{"formula": "orthorhombic rubidium tetraselenotungstate", "sg": "Pnma", "xc": "r²SCAN+rVV10", "energy cost of selenium loss to the elemental solid [eV per Se atom]": 1.03, "first-stage gravimetric selenium release capacity [%]": 35.3}
{"formula": "elemental silicon-III", "xc": "LAK", "volume [Å³/atom]": 18.7, "measured": "volume = 18.26 Å³/atom (diffraction)"}
{"formula": "orthorhombic CuHBr2F", "sg": "Pnma", "xc": "GGA-PBEsol", "magnetic moment per atom [μB/atom]": 0.00}
{"formula": "monoclinic iron sesquioxide", "sg": "C2/c", "xc": "r²SCAN+U", "calculated smallest direct band-gap energy E_g,dir [eV]": 2.39, "measured": "Fe2O3 (corundum, R-3c): smallest direct gap = 2.58 eV (photoelectrochemical spectral response)"}
{"formula": "monoclinic B2H5Cl", "sg": "P21/m", "xc": "r²SCAN+D4", "volume [Å³/atom]": 11.6}
{"formula": "hexagonal SnZnLa", "sg": "P63/mmc", "xc": "GGA-PBE", "magnetic moment per atom [μB/atom]": 0.00}
{"formula": "Tl3BO3", "sg": "P63/m", "xc": "GGA-PBE", "magnetic moment per atom [μB/atom]": 0.00}
{"formula": "orthorhombic CoCs4O2I", "sg": "Immm", "xc": "r²SCAN", "formation energy [eV atom⁻¹]": -1.24}
{"formula": "monoclinic LiKSi2O5", "sg": "P21", "case": "gap: HSE06, wavelength: 589, thickness: 500", "xc": "r²SCAN with independent particles and HSE06's gap", "ε_∞ (IPA)": 2.34}
{"formula": "orthorhombic IrNiNb", "sg": "Ama2", "xc": "r²SCAN", "magnetic moment per atom [μB/atom]": 0.00}
{"formula": "cubic SnCoY", "sg": "F-43m", "xc": "r²SCAN", "remark": "the magnetic order is undecided", "magnetic moment per atom [μB/atom]": 0.61}
{"formula": "monoclinic ThAu2BaO4", "sg": "C2/m", "xc": "HSE", "magnetic moment per atom [μB/atom]": 0.00}
{"formula": "monoclinic TaRbCs2S4", "sg": "P21/c", "xc": "HSE", "calculated smallest direct band-gap energy E_g,dir [eV]": 3.90, "calculated band gap including spin-orbit coupling [eV]": 3.88, "ρ [g/cc]": 3.81, "formation energy with respect to competing phases [meV per atom]": -2}
{"formula": "B2 silver monofluoride", "xc": "HSE", "magnetic moment per atom [μB/atom]": 0.00}
{"formula": "NpRh4As3", "sg": "P4/mmm", "xc": "GGA-PBE", "volume [Å³/atom]": 17.2}
{"formula": "tetragonal nickel monoselenide", "sg": "P4/nmm", "xc": "r²SCAN+rVV10", "magnetic moment per atom [μB/atom]": 0.00}
{"formula": "U4NbN5", "sg": "I4/m", "xc": "r²SCAN", "magnetic moment per atom [μB/atom]": 0.64}
{"formula": "hexagonal NiCrAs", "sg": "P-62m", "xc": "r²SCAN", "largest local moment [μ_B]": 3.19, "saturation magnetisation μ_0M_s [T]": 0.91, "magnitude of the spin polarization at the Fermi level [%]": 17, "min(E_non-FM) − E_FM [meV per magnetic atom]": 78, "measured": "ordered moment = 1.25 μB (powder, for Cr, neutron diffraction), saturation moment per atom = 0.3713 μB (powder, 4.2 K, SQUID magnetometry)"}
{"formula": "tetragonal Cu2TlKS2", "sg": "P4/nmm", "xc": "r²SCAN", "volume [Å³/atom]": 21.1}
{"formula": "triclinic lithium titanosilicate", "sg": "P-1", "xc": "r²SCAN", "compression modulus [GPa]": 85}
{"formula": "CoPdHg8", "sg": "Pm-3m", "xc": "r²SCAN", "volume [Å³/atom]": 23.9}
{"formula": "rock salt zirconium(IV) carbide", "sg": "Fm-3m", "xc": "r²SCAN", "compression modulus [GPa]": 231, "measured": "bulk modulus = 209 GPa (ultrasonic)"}
{"formula": "cubic perovskite AgNiF3", "sg": "Pm-3m", "case": "start: HSE06", "xc": "spin-polarised G0W0 from HSE06", "E(lowest unoccupied d) − E_CBM (G₀W₀/HSE06) [eV]": 3.43}
{"formula": "tetragonal tin(II) diphosphate", "sg": "I41md", "xc": "r²SCAN", "ρ [g/cc]": 1.57, "formation energy with respect to competing phases [meV per atom]": 66, "E_coh per atom [eV atom⁻¹]": 5.01, "measured": "Sn2P2O7 (phase not stated): density = 4.009 g/cm³ (amorphous powder)"}